Calculated properties

Sr2(CN2)Br2 (C2/m) by DFT-r2SCAN -> compression modulus 41 GPa
MgInAlTe$_4$ (I-4) by AFQMC on the volume (with the RPA's size correction) -> bulk modulus from auxiliary-field quantum Monte Carlo 29.5 GPa, AFQMC atomic volume 33.35 Å³ per atom, relative AFQMC correction to the equilibrium volume -2.9 %
(100) Na$_2$MnSnS$_4$ surface (I-4) by DFT-r2SCAN -> E$_{surf}$ 0.48 J m-2
Tm$_2$IrGa$_3$ (P6$_3$/mmc) by DFT-r2SCAN -> density ρ 10.79 g/cm^3, ΔE vs. competing phases 15 meV/atom, Fermi-level density of states 0.30 per eV per atom
(112) NbCuSi surface (P4/nmm) by DFT-r2SCAN -> vacuum work function 4.47 eV
Sb$_2$TeI (R-3m) by the RPA on formation and cohesion (on r²SCAN's orbitals) -> atomisation energy per atom within the random phase approximation (RPA) 2.37 eV per atom, formation energy E$_f$ at the RPA level -0.149 eV per atom
pyrite-type SiN$_2$ by derived from the RPA on the volume (on r²SCAN's orbitals) -> density (RPA) 4.246 g/cm^3
(10-1) MgZr$_5$N$_6$ surface (C2/m) by DFT-r2SCAN -> E$_{surf}$ 1.53 J m-2
Li$_2$MnTeO$_6$ (R3) by r²SCAN+U -> mean atomic volume 9.4 Å³ per atom
ZnSnF$_6$ (R-3) by the RPA on formation and cohesion (on r²SCAN's orbitals) (remark: from white Sn) -> formation energy E$_f$ at the RPA level -2.62 eV per atom
(111) ordered TiIn$_{0.8}$Ga$_{0.2}$ surface (P4/mmm) by DFT-r2SCAN -> vacuum work function 4.01 eV
Ba5Cr5O14 (P-3m1) by the RPA on the spins' coupling (on r²SCAN+U's orbitals) -> energy of antiparallel relative to parallel spins in the random phase approximation -90 meV per magnetic atom
Sr2CaMoO6 (P21/c) by DFT-HSE06 -> calculated lowest direct bandgap 3.83 eV, calculated band gap with SOC 3.78 eV [measured: band gap 2.7 eV (powder, diffuse reflectance)]
SnV6O12 (I4/m) by r²SCAN+U (remark: the magnetic order is undecided) -> net spin moment 0.42 μB/atom
Cd$_2$ZnTe$_2$Se (P3m1) by r²SCAN+rVV10 -> mean atomic volume 30.3 Å³ per atom
Zr$_3$TiFe$_8$ (R3m) by PBEsol+DMFT at 600 K with a fixed double counting, paramagnetic -> DMFT gap in the paramagnetic phase 0.0 eV, DMFT mass enhancement 1/Z 2.20, γ$_{DMFT}$ per f.u. 134.2 mJ/(mol K²), largest DMFT instantaneous local moment m$_{inst}$ along the spin quantisation axis 2.06 μ_B, max. long-lived local moment m$_z$ (DMFT, PM phase) 1.00 μ_B